crystal  symmetry  case  functional  remark  result  measured
Si3As4O12  C2  -  r²SCAN+rVV10  -  average volume per atom 14.4 Å³ per atom  -
TaNb2N4  I4/mmm  wavelength: 633, thickness: 10  DFT-PBEsol  -  minimum plasma frequency over polarization directions 3.47 eV; median-to-maximum ratio of the plasma frequencies along the three principal axes 1; reflectivity at 633 nm 61 %; plasmonic quality factor −ε_1/ε_2 at 633 nm 0.71; CIE 1976 lightness (L*) 73; red–green coordinate a* 9  -
La2O2Te  I4/mmm  temperature: 300  Boltzmann equation in PET-MAD, on a structure that the potential relaxed and DFT didn't  -  κ_C/(κ_P + κ_C) at 300 K (phonon BTE, ML potential) 1.00 %; fraction of the scattering of heat-carrying phonons arising from four-phonon (4ph) processes at 300 K in a Boltzmann transport calculation with a machine learning interatomic potential (MLIP) 11.0 %; thermal-conductivity-weighted median phonon mean free path at 300 K from the BTE with a machine-learning interatomic potential 34.6 nm; BTE-calculated a-axis lattice thermal conductivity κ_L at T = 300 K using a machine learning potential (MLP) 11.03 W/(m K); phononic thermal conductivity κ_ph parallel to the crystallographic b axis at 300 K from the BTE with a machine learning potential (MLP) 11.03 W/(m K); lattice contribution to the c-axis thermal conductivity at 300 K from Boltzmann transport theory with a machine learning potential (MLP) 5.29 W/(m K)  -
GeAsTe3  R-3  temperature: 300  r²SCAN+rVV10  -  lattice contribution to the thermal conductivity at 300 K, maximized over direction (Boltzmann equation, r2SCAN functional) 1.78 W/(m K); average lattice thermal conductivity κ_L at 300 K without isotope scattering (Boltzmann transport equation, r2SCAN) 1.39 W/(m K); four-phonon scattering fraction for heat-carrying modes at 300 K from the Boltzmann transport equation with r2SCAN 9.5 %; phonon mean free path at 50% cumulative lattice thermal conductivity at 300 K (BTE, r2SCAN) 39.6 nm; lattice thermal conductivity κ_a at 300 K from r2SCAN BTE calculations 1.78 W/(m K); r2SCAN lattice thermal conductivity κ_L in the b direction at 300 K from the phonon Boltzmann equation 1.78 W/(m K)  -
CsKPdC2  P4_12_12  -  DFT-r2SCAN  -  B_0 34 GPa  -
MgSc2S3  Immm  -  r²SCAN+rVV10  -  average volume per atom 17.5 Å³ per atom  -
Lu3ScSi4O14  P2  -  DFT-HSE06  -  formation energy from the elements -3.34 eV atom⁻¹  -
Al3B  P-3m1  -  DFT-r2SCAN  -  average volume per atom 13.4 Å³ per atom  -
ordered GeSe0.75S0.25  R3m  -  DFT-r2SCAN  -  net spin moment 0.00 μB per atom  -
AgInSe2  R-3m  -  r²SCAN+rVV10  -  calculated band gap E_g 0.00 eV  AgInSe2 (chalcopyrite, I-42d): band gap 1.24 eV
B2OS2  P-3m1  -  DFT-HSE06  -  calculated E_g^dir 5.18 eV; mass density 2.34 g/cm³  -
LaY2Mg  R-3m  -  DFT-r2SCAN  -  G 22 GPa; E 55 GPa  -
Sr2CaGe2N2  P21/m  -  Boltzmann transport with scattering in proportion to the density of states (r²SCAN's bands fitted to HSE06's, with spin-orbit coupling)  -  undoped Seebeck coefficient at 300 K (scattering rate proportional to the DOS) -5 μV/K; Seebeck coefficient at 300 K and an electron concentration of 10²⁰ cm⁻³ with a scattering rate proportional to the density of states -4 μV/K; thermoelectric power for 10²⁰ holes/cm³ at 300 K in the DOS scattering model -5 μV/K  -
SrLa2C6  P2_1  -  DFT-r2SCAN  -  B_0 90 GPa  -
PtGaIrTeS2  P2_1  -  DFT-HSE06  -  calculated E_g^dir 0.87 eV; mass density 10.12 g/cm³; decomposition energy (negative if stable) 98 meV per atom  -
L12 TiAl3  -  spin-orbit: if heavy  isotropic Eliashberg theory in r²SCAN  -  isotropic Eliashberg T_c 0.0 K  -
CsLuW2O8  P-3m1  -  DFT-r2SCAN  -  B_0 26 GPa  -
TbBeGe  P6_3/mmc  -  DFT-r2SCAN  -  r2SCAN electron-phonon resistivity at 300 K in the lowest-resistivity direction 18.96 μΩ·cm; maximum-to-minimum directional resistivity ratio from the r²SCAN functional 1.27; phonon contribution to the resistivity at 77 K (Ziman formula, r2SCAN meta-GGA) 2.53 μΩ·cm; phonon-limited temperature coefficient of resistivity α (300 K) 0.395 % per K; Drude relaxation time at 300 K (r2SCAN) 11.8 fs; intraband plasma energy at the r2SCAN level 4.50 eV  -
Sc2Hg2O  Fd-3m  -  r²SCAN+rVV10  -  G 31 GPa; E 83 GPa  -
NiRh3Si8  Pm-3m  -  DFT-r2SCAN  -  a* − b* -2.0  -
KSc(CN2)2  Pbcn  -  DFT-r2SCAN  -  average volume per atom 14.3 Å³ per atom  -
La3Cu3As4  I-43d  -  a learned potential, quasi-harmonic to first order, on a structure that the potential relaxed and DFT didn't  -  MLIP-predicted c-axis CTE at 300 K 12.9 ×10⁻⁶ K⁻¹  -
Ti3Nb2CN4  R-3m  -  linear response in r²SCAN  -  electron-phonon coupling constant λ 1.07  -
beta-Y2Si2O7  C2/m  temperature: 300  Boltzmann equation in r²SCAN  -  κ_l,avg (300 K, phonon BTE, r2SCAN) 8.52 W/(m K); smallest principal value of the lattice thermal conductivity tensor at 300 K calculated with the r²SCAN functional 6.32 W/(m K); maximum-to-minimum directional phonon thermal conductivity ratio at 300 K from the r²SCAN functional 1.7; mean relative phonon linewidth at 300 K (r2SCAN) 1.7 %; relative coherence contribution to the lattice thermal conductivity at 300 K (BTE, r2SCAN) 3.40 %  thermal conductivity 6.3 W/(m K) (polycrystal, 295 K, steady-state thermoreflectance)
FeCr2Te4  C2/m  -  DFT-r2SCAN  -  mass density 6.50 g/cm³; decomposition energy (negative if stable) 52 meV per atom; E_coh 3.27 eV atom⁻¹; electronic density of states at the Fermi level N(E_F) 0.30 per eV per atom  -
Ti3O4  C2/m  -  r²SCAN+U  -  calculated band gap E_g 0.55 eV  -
GdCuO2  I4_1/amd  -  DFT-r2SCAN  -  average volume per atom 15.2 Å³ per atom  -
CoRuN2  I-42d  -  Meep, on r²SCAN  -  wire-grid PER at 193 nm 13.6 dB; wire grid polarizer transmission (193 nm) 25 %  -
Sc2MgIr2Sb2 (110) surface  I-42d  -  DFT-r2SCAN  -  surface energy 1.07 J m-2  -
Cu4MgNb2Te8  I-42m  -  Boltzmann equation in r²SCAN+rVV10  -  relative coherence contribution to the lattice thermal conductivity at 300 K (BTE, r2SCAN) 1.66 %; κ_L anisotropy (max/min) at 300 K from the r²SCAN phonon BTE 4.08; r2SCAN BTE phonon thermal conductivity κ_ph in the direction of poorest heat conduction at 300 K 1.08 W/(m K); r2SCAN BTE mode-averaged phonon linewidth normalized by frequency at 300 K 1.35 %; κ_l,avg (300 K, phonon BTE, r2SCAN) 3.29 W/(m K)  -
C-type Lu2O3 (111) surface  -  -  DFT-r2SCAN  -  IP 5.67 eV  -
ordered Cd0.5Zn0.5Sb2 (103) surface  P4_1  -  r²SCAN+rVV10  may be polar  surface energy 0.53 J m-2  -